DFT-HSE06 gives neutral antisite Zr on the Ga sublattice (ZrGa) in intermetallic Zr4CoGa (space group P4/mcc) (24-atom cell, from the pure elements) (remark: doubtful: it includes the strain energy of another functional's geometry) a formation energy of 1.98 eV.
TM gives a Hf-on-Zr substitution (HfZr) in C15 Co2Zr (space group Fd-3m) (1 in 8) (remark: doubtful: it includes the strain energy of another functional's geometry) a substitutional energy of -0.16 eV.
DFT-HSE06 gives the (100) face of Zn3Cd2S4Se (space group Imm2) (5.9 Å film) a conduction band minimum below the vacuum level of 3.57 eV.
DFT-r2SCAN gives intermetallic V2Pt3Zn (space group P4/mmm) an electronic DOS in a window of about ±0.2 eV centered on the Fermi energy of 0.568 states/eV per atom.
AM05 predicts that the (001) surface of La3Co (space group Pnma) (13.0 Å film) has an electronic DOS in a window of about ±0.2 eV centered on the Fermi energy of 1.194 states/eV per atom.
SG4 predicts that the (110) surface of In2GeSTe2 (space group I4mm) (5.9 Å film) (remark: doubtful: it includes the strain energy of another functional's geometry) has a surface energy γ of 0.16 J m-2.
DFT-HSE06 predicts that a neutral Y self-interstitial (Y_{i}) in intermetallic Y4SnBi2 (space group I-42d) (28-atom cell, from the pure elements) (remark: doubtful: it includes the strain energy of another functional's geometry) has a formation energy of 3.24 eV.
DFT-r2SCAN predicts that the (100) face of intermetallic ScRuPtSn (space group I-4m2) (10.7 Å film) has an E_vac − E_F of 3.97 eV.
revTPSS gives intermetallic Au4In5Sn3 (space group I-42m) an electronic DOS in a window of about ±0.4 eV centered on the Fermi energy of 0.357 states/eV per atom.
TPSS predicts that intermetallic Au5Sn (space group C2/m) has a formation energy per atom of -0.06 eV/atom. As measured, Au5Sn (ζ′, hcp, R32) has a formation enthalpy of -34.8 kJ/mol.
SG4 gives the (100) face of intermetallic SrLa2Sn2 (space group P4/mbm) (4.5 Å film) an electronic DOS in a window of about ±0.2 eV centered on the Fermi energy of 1.139 states/eV per atom.
HSE12s gives the (100) face of hafnium oxide (space group Pmn2_1) (6.8 Å film) a computed E_g of 5.26 eV. In experiments on bulk HfO2 (monoclinic, P21/c), the band gap is 5.7 eV.
SevenNet-0 (machine-learned potential) predicts that Sn2Cd2PAs3 (space group C2) has a mean atomic volume of 28.5 A^3/atom.
HSE12s predicts that the magnesium zinc oxide MgZn2O3 (space group P-3m1) has a computed direct band gap of 4.227 eV. Experimentally, MgZn2O3 (alloy, P63mc) has a band gap of 3.99 eV (film, optical transmission).
DFT-r2SCAN predicts that a neutral Al-on-Mo antisite in TiNbMoAl5 (space group P4/mmm) (32-atom cell) has an electronic DOS in a window of about ±0.4 eV centered on the Fermi energy of 0.466 states/eV per atom.
GFN1-xTB (tight binding) predicts that C substituting for O (5-fold site) in Ti4O5 (space group I4/m) (5% C) has an electronic DOS in a window of about ±0.4 eV centered on the Fermi energy of 2.045 states/eV per atom.
rSCAN predicts that the (100) surface of Mg5S4Se (space group I4/mmm) (5.6 Å film) (remark: doubtful: it includes the strain energy of another functional's geometry) has a surface energy γ of 1.09 J m-2.
vdW-DF-cx predicts that a Pt-on-W substitution (PtW) in tungsten monoboride (space group C2/c) (1 in 14) has an electronic DOS in a window of about ±0.4 eV centered on the Fermi energy of 0.382 states/eV per atom.
DFT-r2SCAN gives an Ag-on-vanadium substitution (Ag_{V}) in D022 vanadium trialuminide (space group I4/mmm) (1 in 9) a length of lattice vector a of 3.782 Å, a cell length c of 8.199 Å, a mean distance between the dopant and its 12 nearest neighbours of 2.800 Å and a ΔV_atom/V_atom of 1.520 %.
r²SCAN+D3(BJ)-ATM predicts that a 2D slab of Mo3WSe4Te4 (space group Cm) (3 layers) (remark: doubtful) has a conduction band minimum below the vacuum level of 5.50 eV.
HSE12 gives a slab cut parallel to the (11-20) plane of barium hexafluoronickelate(IV) (about 11 Å thick) a computed E_g of 4.35 eV.
DFT-HSE06 predicts that the yttrium tantalum niobium oxide Y2TaNbO8 (space group P1) has a computed maximum gap around the Fermi energy of 5.080 eV and a computed energy gap between occupied and unoccupied states of 5.080 eV.
MACE-MPA-0 (machine-learned potential) predicts that intermetallic FePt2Ni8 (space group C2/m) has a formation energy per atom of -0.07 eV/atom.
DFT-r2SCAN gives intermetallic CoPd2Pt (space group R3m) a computed E_g of 0.00 eV.